EAM (force field) run on Fe2Co5Cu3 (P3m1) (remark: without LO-TO splitting) finished: top optical phonon = 304 cm-1
vdW-DF-cx run on zinc-blende SiGe (F-43m) (remark: without LO-TO splitting) finished: top optical phonon = 408 cm-1; vs lab value: Si0.5Ge0.5 (diamond-type random alloy, Fd-3m): highest zone-centre phonon 490 cm⁻¹ (film, 300 K, Raman scattering)
PBEsol run on MnPtNiGe (F-43m) (remark: without LO-TO splitting) finished: top optical phonon = 220 cm-1
GFN1-xTB (tight binding) run on BeGa2O4 (P2_1/m), biaxially strained by +3.6% in the (001) plane, cell otherwise fixed (remark: without LO-TO splitting) finished: top optical phonon = 627 cm-1
PET-MAD-S 1.6 (machine-learned potential) run on BAl3Sb4 (Amm2) (remark: without LO-TO splitting) finished: top optical phonon = 467 cm-1
LDA run on ordered AlSe0.5S0.5 (R3m) (remark: without LO-TO splitting) finished: top optical phonon = 480 cm-1
PET-OMat-S (machine-learned potential) run on Au4Ag5In3 (P3m1) (remark: without LO-TO splitting) finished: top optical phonon = 135 cm-1
PBE run on cubic lead titanate (Pm-3m), Pmmm initial structure (remark: without LO-TO splitting) finished: top optical phonon = 462 cm-1; vs lab value: PbTiO3 (tetragonal, P4mm): highest zone-centre phonon 794 cm⁻¹ (single crystal, A1(LO3) mode, Raman)
MACE-MPA-0 (machine-learned potential) run on LiC (Immm), under biaxial strain of +1.5% in the (001) plane (remark: without LO-TO splitting) finished: top optical phonon = 1764 cm-1; vs lab value: unstrained LiC (Immm): highest zone-centre phonon 1872 cm⁻¹ (powder, Raman at room temperature)
GFN1-xTB (tight binding) run on SnSi5C6 (P3m1) (remark: without LO-TO splitting) finished: top optical phonon = 881 cm-1
EAM (force field) run on L12 PdAu3 (Pm-3m), -1.5% uniaxial strain parallel to [001] (remark: without LO-TO splitting) finished: top optical phonon = 148 cm-1
r²SCAN+D4 run on actinium chloride (P6_3/m) (remark: without LO-TO splitting) finished: top optical phonon = 247 cm-1